First-principles data

1. rhombohedral lanthanum iron oxide (space group No. 167), biaxial ε∥ = -2.4%, (0001) plane: HSE06 (remark: doubtful) calculated band gap 1.61 eV
2. ordered NaMgSb0.5P0.5 (space group No. 99), (1,1) superlattice: HSE06 calculated band gap 1.47 eV
3. Na2Bi2O2SSe (space group No. 99), [001] axis strained uniaxially by +1.5%: DD-RSH-CAM calculated band gap 1.94 eV
4. hexagonal diamond Si (space group P63/mmc), -1.5% biaxial strain in the (10-10) plane: rSCAN calculated band gap 0.27 eV [measured: unstrained Si (4-layer polytype, P63/mmc): band gap = 1.2 eV (optical transmission)]
5. CdRh2Al (space group Fm-3m): WC calculated band gap 0.00 eV
6. K2CdCl2Br2 (space group I4/mmm): PBE0 calculated band gap 4.78 eV
7. ordered Sc0.5In0.25Al0.25N (space group No. 160), biaxial ε∥ = +1.5%, (0001) plane: DD-r2SCANH calculated band gap 2.09 eV
8. NaAuZn2Sn (space group No. 107), in the SrAuZn2Sn lattice: r²SCAN calculated band gap 0.00 eV
9. MgBe2P2 (space group No. 164): HSE06 calculated band gap 1.28 eV
10. ordered AlP0.5As0.375Sb0.125 (space group No. 156): HSE06 calculated band gap 0.99 eV
11. TlScF6 (space group R-3), +2.4% uniaxial strain along [0001]: HSE06 calculated band gap 6.06 eV
12. La2SeSHF (space group No. 187), (2,2) superlattice: r²SCAN calculated band gap 2.30 eV
13. NaSr2LaSe4 (space group No. 10): RS-DDH+SOC calculated band gap 2.54 eV
14. Rb3AuC4N4 (space group No. 161): HISS+SOC calculated band gap 6.12 eV
15. Nb4CN2 (space group No. 119): rev-vdW-DF2 calculated band gap 0.00 eV
16. Ca5B3O9F (space group No. 8), +1.5% axial strain along [010] at fixed cross-section: LDA calculated band gap 4.07 eV